Pt3Ag (space group P-6m2)
functional: HISS
near-Fermi-level density of states (DOS, window half-width ≈ 0.2 eV): 0.667 states/eV per atom
mean Fermi velocity ⟨vF⟩: 6.828 10⁵ m/s

cubic ZnCuYLa (space group F-43m), same cell size and shape as LaYAgZn
functional: LDA
near-Fermi-level density of states (DOS, window half-width ≈ 0.2 eV): 1.042 states/eV per atom
mean Fermi velocity ⟨vF⟩: 3.071 10⁵ m/s

rhombohedral Cd₂Zn₂KAs₃ (space group R-3m)
functional: LDA
near-Fermi-level density of states (DOS, window half-width ≈ 0.2 eV): 0.105 states/eV per atom

trigonal WHfN (space group P31m)
functional: r2SCAN+rVV10
near-Fermi-level density of states (DOS, window half-width ≈ 0.2 eV): 0.277 states/eV per atom

B2 RuV (space group Pm-3m), (111) plane strained biaxially by -3%, remaining dimensions unchanged
functional: rSCAN
near-Fermi-level density of states (DOS, window half-width ≈ 0.2 eV): 1.407 states/eV per atom
mean Fermi velocity ⟨vF⟩: 3.453 10⁵ m/s
strain energy Es: 50.61 meV atom⁻¹
avg. in-plane stress (+ = tension): -21.90 GPa

orthorhombic ScGeSe₃ (space group Cmc2₁), (010) plane strained biaxially by +1%, remaining dimensions unchanged
functional: OFR2
near-Fermi-level density of states (DOS, window half-width ≈ 0.2 eV): 0.266 states/eV per atom

cubic Ni₃Cr (space group Pm-3m), same cell size and shape as CrIr₃
functional: WC
near-Fermi-level density of states (DOS, window half-width ≈ 0.2 eV): 1.664 states/eV per atom
mean Fermi velocity ⟨vF⟩: 1.686 10⁵ m/s
spin polarisation in the vicinity of the Fermi level: 83.94 %
maximum site-projected spin moment: 2.640 μ_B

hexagonal Cr₃Ta₄ (space group P6/mmm), +2.4% strain applied along the [0001] axis
functional: HSE06
near-Fermi-level density of states (DOS, window half-width ≈ 0.2 eV): 0.584 states/eV per atom
strain energy Es: 8.342 meV atom⁻¹
uniaxial stress σ (positive in tension): 7.238 GPa

hexagonal Ag₂Ti (space group P6/mmm)
functional: r2SCAN
near-Fermi-level density of states (DOS, window half-width ≈ 0.2 eV): 0.795 states/eV per atom
mean Fermi velocity ⟨vF⟩: 4.040 10⁵ m/s
isotropically averaged Drude plasma energy: 4.769 eV
Drude ħω_p (ab-plane component): 4.230 eV
Drude plasma energy ħω_p along the c axis: 5.697 eV
⟨ρλ⟩ (orientational average): 9.906 10⁻¹⁶ Ω m²

rhombohedral NbHfC₂ (space group R-3m), (11-20) biaxial strain, ε = +1%
functional: r2SCAN
remark: doubtful: the average over energy may be far from the value at the Fermi level itself, and can even change the other way
near-Fermi-level density of states (DOS, window half-width ≈ 0.2 eV): 0.313 states/eV per atom

tetragonal ZrY₄ (space group I4/m)
functional: rev-vdW-DF2
near-Fermi-level density of states (DOS, window half-width ≈ 0.2 eV): 1.332 states/eV per atom

orthorhombic AlZn₂Ni₃ (space group Cmmm)
functional: HSE06
near-Fermi-level density of states (DOS, window half-width ≈ 0.2 eV): 0.254 states/eV per atom

tetragonal AuVZr (space group P4/nmm), at a pressure of 2.5 GPa
functional: HSE06
near-Fermi-level density of states (DOS, window half-width ≈ 0.2 eV): 0.698 states/eV per atom

tetragonal Ga₄Ta₂Sc (space group I4/mmm)
functional: optB88-vdW
near-Fermi-level density of states (DOS, window half-width ≈ 0.2 eV): 0.406 states/eV per atom

tetragonal Cu₂TiZrSi₄ (space group P4mm)
functional: r2SCAN
near-Fermi-level density of states (DOS, window half-width ≈ 0.2 eV): 0.423 states/eV per atom

tetragonal Zn₃IrTi₄ (space group P4/mmm), same cell size and shape as Sc₄IrZn₃
functional: r2SCAN
near-Fermi-level density of states (DOS, window half-width ≈ 0.2 eV): 0.895 states/eV per atom

monoclinic Zr₂HfS₂Se₂Te₂ (space group Cm)
functional: HLE17
near-Fermi-level density of states (DOS, window half-width ≈ 0.2 eV): 0.108 states/eV per atom

NaCl-type hafnium carbide
functional: OFR2
near-Fermi-level density of states (DOS, window half-width ≈ 0.2 eV): 0.134 states/eV per atom
isotropically averaged Drude plasma energy: 3.575 eV
⟨ρλ⟩ (orientational average): 27.53 10⁻¹⁶ Ω m²

rhombohedral Sc₂SeP (space group R-3m)
functional: LDA
near-Fermi-level density of states (DOS, window half-width ≈ 0.2 eV): 0.373 states/eV per atom
mean Fermi velocity ⟨vF⟩: 5.895 10⁵ m/s

tetragonal MnLaSi (space group P4/nmm)
functional: WC
near-Fermi-level density of states (DOS, window half-width ≈ 0.2 eV): 0.757 states/eV per atom
spin polarisation in the vicinity of the Fermi level: -68.63 %
maximum site-projected spin moment: 1.824 μ_B
experimental value: ordered moment 3.27 μB (powder, for Mn, 1.4 K, neutron diffraction)

tetragonal PbZrHf (space group P4/nmm)
functional: WC
near-Fermi-level density of states (DOS, window half-width ≈ 0.2 eV): 0.757 states/eV per atom

tetragonal CoTa₂ (space group I4/mcm)
functional: HSE06
near-Fermi-level density of states (DOS, window half-width ≈ 0.2 eV): 0.675 states/eV per atom

RbK3N4F2 (space group Cm), at 15 GPa
functional: HSE06
near-Fermi-level density of states (DOS, window half-width ≈ 0.2 eV): 0.275 states/eV per atom

cubic GaFe₃N (space group Pm-3m)
functional: MS0
near-Fermi-level density of states (DOS, window half-width ≈ 0.2 eV): 0.606 states/eV per atom

monoclinic Sr₂N₂Cl (space group C2/c), (001) biaxial strain, ε = -3%
functional: HSE06
near-Fermi-level density of states (DOS, window half-width ≈ 0.2 eV): 0.114 states/eV per atom
strain energy Es: 11.30 meV atom⁻¹
avg. in-plane stress (+ = tension): -3.357 GPa

tetragonal InAuSb₂ (space group P4mm)
functional: r2SCAN
near-Fermi-level density of states (DOS, window half-width ≈ 0.2 eV): 0.465 states/eV per atom

trigonal Ti₂C (dititanium carbide) (space group P-3m1)
functional: HSE06
near-Fermi-level density of states (DOS, window half-width ≈ 0.2 eV): 0.425 states/eV per atom

Co2GaGe2 (space group P-3m1)
functional: vdW-DF-cx
near-Fermi-level density of states (DOS, window half-width ≈ 0.2 eV): 0.331 states/eV per atom

cubic Cd₃Mg (space group Pm-3m), same cell size and shape as MgIn₃
functional: LDA
near-Fermi-level density of states (DOS, window half-width ≈ 0.2 eV): 0.400 states/eV per atom
mean Fermi velocity ⟨vF⟩: 12.39 10⁵ m/s

orthorhombic Al₄Cu₃Ru (space group Cmmm)
functional: HSE12s+SOC
near-Fermi-level density of states (DOS, window half-width ≈ 0.2 eV): 0.248 states/eV per atom

trigonal Tl₃Pd₂ (space group P-3m1), (10-10) biaxial strain, ε = -1.6%
functional: TM
near-Fermi-level density of states (DOS, window half-width ≈ 0.2 eV): 0.290 states/eV per atom
strain energy Es: 4.627 meV atom⁻¹
avg. in-plane stress (+ = tension): -2.102 GPa

Ta4W (space group R-3m)
functional: AM05
near-Fermi-level density of states (DOS, window half-width ≈ 0.2 eV): 1.087 states/eV per atom